First-principles data

Formula & Symmetry & measured & Theory & Result \\
\hline
ErBO3 & P-1 & - & PBE0 & electronic permittivity 3.42; lowest optical vibration at Γ 73 cm⁻¹; highest vibration at Γ, with the longitudinal shift 1444 cm⁻¹ \\
monoclinic Pt₇VO₁₆ & C2/m, #12 & - & r²SCAN+U & net magnetic moment 0.00 μB per atom \\
BiCl3 & C2/m & BiCl3 (Pna21): volume 27.58 Å³/atom (diffraction) & r2SCAN & volume 33.5 Å³ per atom \\
orthorhombic PbIn₂S₄ & Pnma, #62 & - & HSE06 & theoretical least direct gap 2.43 eV \\